{"formula": "bismuth orthoborate (BiBO3)", "sg": "P21/c", "xc": "r2SCAN+rVV10", "mean atomic volume [Å³ per atom]": 12.8, "expt.": "volume = 13.07 Å³/atom (diffraction)"}
{"formula": "CdNi4Tb", "sg": "F-43m", "xc": "r²SCAN", "formation energy from the elements [eV per atom]": -0.33}
{"formula": "VCoPt2", "sg": "P4/mmm", "xc": "r²SCAN", "net magnetization [Bohr magnetons per atom]": 0.03}
{"formula": "Ti5Pd", "sg": "P4/mmm", "xc": "r2SCAN+rVV10", "weighted surface energy of the Wulff shape [J m-2]": 2.074, "area fraction of the dominant facet family in the Wulff shape [%]": 24, "flatness of the Wulff polyhedron": 1.02, "elongation of the equilibrium crystal habit": 1, "ECS sphericity": 0.95, "formation energy of a 5 nm nanoparticle [eV per atom]": 0.097}
{"formula": "Ta2Ni4O9", "sg": "Pbcn", "xc": "r²SCAN", "theoretical smallest direct gap [eV]": 2.29}
{"formula": "AlHg2CuSe4", "sg": "I-4", "xc": "r²SCAN", "mean atomic volume [Å³ per atom]": 25.2}
{"formula": "SbBF8", "sg": "P21/c", "case": "neutral missing boron atom (VB)", "xc": "r2SCAN+rVV10", "vacancy-induced change in total magnetic moment [μ_B]": 1}
{"formula": "GaZn3AgS5", "sg": "P1", "xc": "r²SCAN", "density [g/cm^3]": 4.36, "E_hull (compound itself excluded from the hull) [meV per atom]": 13, "atomisation energy per atom [eV per atom]": 3.32}
{"formula": "RuMnAs4", "sg": "P2/m", "xc": "r²SCAN", "mean atomic volume [Å³ per atom]": 17.2}
{"formula": "Au2CaSi(301) slab", "sg": "Pnma", "xc": "r²SCAN", "workfunction [eV]": 3.56}
{"formula": "Y4BBr5", "sg": "C2/m", "xc": "r²SCAN", "shear modulus [GPa]": 21, "E [GPa]": 51}
{"formula": "Sr3Ga3Ge2NbO14", "sg": "P321", "xc": "HSE06", "mean atomic volume [Å³ per atom]": 13.6}
{"formula": "PbSnTe2", "sg": "P4/mmm", "xc": "HSE06", "theoretical band gap [eV]": 0.35}
{"formula": "foordite (tin niobate)", "case": "(100) face", "xc": "r²SCAN", "E_vac − E_VBM [eV]": 5.45}
{"formula": "Nb2AgTe4", "sg": "C2/m", "xc": "PBEsol", "mean atomic volume [Å³ per atom]": 24.3}
{"formula": "orthorhombic lanthanum yttriate", "xc": "DD-r2SCANH with spin-orbit coupling", "theoretical band gap [eV]": 7.33}
{"formula": "Zn4Mg8Pr(112) slab", "sg": "I4/mmm", "xc": "r²SCAN", "specific surface energy [J m-2]": 0.99}
{"formula": "2H-WTe2", "sg": "P63/mmc", "case": "start: r²SCAN", "xc": "GW (G0W0 from r2SCAN)", "theoretical band gap [eV]": 1.26, "expt.": "WTe2 (1T'): band gap = 0.06 eV (monolayer, film, epitaxial, approximate, spin-orbit gap, STS and ARPES)"}
{"formula": "AuLa4O4I3", "sg": "Amm2", "xc": "r2SCAN+rVV10", "net magnetization [Bohr magnetons per atom]": 0.00}
{"formula": "CsC2N5", "sg": "C2/c", "xc": "HSE06", "theoretical band gap [eV]": 5.59}
{"formula": "VY2SbO7", "sg": "Imma", "xc": "r2SCAN+U", "formation energy from the elements [eV per atom]": -3.00}
{"formula": "lithium aluminum diselenide (LiAlSe2)", "sg": "Pna21", "xc": "r2SCAN+rVV10", "flatness of the Wulff polyhedron": 1.1, "weighted surface energy of the Wulff shape [J m-2]": 0.65}
{"formula": "Ga12PtTb4", "sg": "Im-3m", "xc": "r²SCAN", "mean atomic volume [Å³ per atom]": 18.5}
{"formula": "V2MgO5(023) slab", "sg": "Cmcm", "xc": "r2SCAN+U", "H adsorption energy at an anion site [eV]": -0.72}